Calculated properties

formula  symmetry  system  functional  remark  volume [Å³/atom]  measured
C54 TiSi2  Fddd  -  optB88-vdW  -  14.4  volume = 14.14 Å³/atom (diffraction)
zinc-blende AlP  F-43m  on the r2SCAN structure  AFQMC  in a supercell of 8 atoms, carried to the infinite crystal by the RPA  20.5  -
B2 TiRu  -  -  LAK  -  15.0  volume = 14.42 Å³/atom (diffraction)
tantalum tetrachloride (TaCl4)  C2/m  -  MACE-MPA-0 (a learned potential that was trained on PBE), at its own relaxed structure and not DFT's  in space group Immm  29.5  volume = 24.57 Å³/atom (diffraction)
cadmium telluromolybdate (CdMoTeO6)  P-421m  -  PBE+U  -  15.0  volume = 14.07 Å³/atom (293 K, diffraction)
Re2P  Pnma  -  r2SCAN+D4  -  13.6  volume = 13.62 Å³/atom (diffraction)
hcp lutetium  -  -  r2SCANh  -  29.8  volume = 29.69 Å³/atom (diffraction)
rocksalt hafnium carbide  Fm-3m  -  DFT-PBEsol  -  12.3  -
hexagonal tantalum diboride  -  -  r2SCANh  -  9.1  volume = 8.90 Å³/atom (diffraction)
Cr2GeC MAX phase  P63/mmc  -  DFT-PBEsol  -  10.8  -
Ba5In4Te4S7  Imm2  -  DFT-PBEsol  -  30.8  volume = 31.43 Å³/atom (293 K, diffraction)
zircon-type cerium vanadate  -  -  DFT (LDA)  -  13.7  volume = 14.62 Å³/atom (diffraction)
Ni2Mo3O8  P63mc  -  vdW-DF3-opt2  -  10.8  -
RbCu2VS4  Ama2  -  MS2  -  22.9  volume = 22.71 Å³/atom (293 K, diffraction)
GaNb4S8  F-43m  -  r2SCAN-L  -  19.5  volume = 19.14 Å³/atom (293 K, diffraction)
lithium triniobate (LiNb3O8)  P21/c  -  r2SCAN0  -  11.2  volume = 11.40 Å³/atom (diffraction)
rocksalt lanthanum monosulfide  -  -  r2SCAN+D3  -  25.1  volume = 24.24 Å³/atom (diffraction)
ytterbium hexaboride (YbB6)  Pm-3m  -  rev-vdW-DF2  -  9.9  -
delafossite copper indium oxide  -  -  DFT-r2SCAN  -  13.7  volume = 13.60 Å³/atom (diffraction)
perovskite europium manganite  -  -  DFT-r2SCAN  -  11.2  volume = 11.67 Å³/atom (diffraction)
rutile nickel fluoride  -  -  r2SCAN+U  -  11.1  volume = 11.11 Å³/atom (diffraction)
hexagonal Sc3In  P63/mmc  -  r2SCANh  -  23.1  volume = 23.13 Å³/atom (diffraction)
K3Mo10O30  C2/m  -  optB88-vdW  -  14.2  volume = 14.08 Å³/atom (diffraction)
hexagonal yttrium orthoaluminate  P63/mmc  -  DFT-HSE06  -  11.7  volume = 12.34 Å³/atom (diffraction)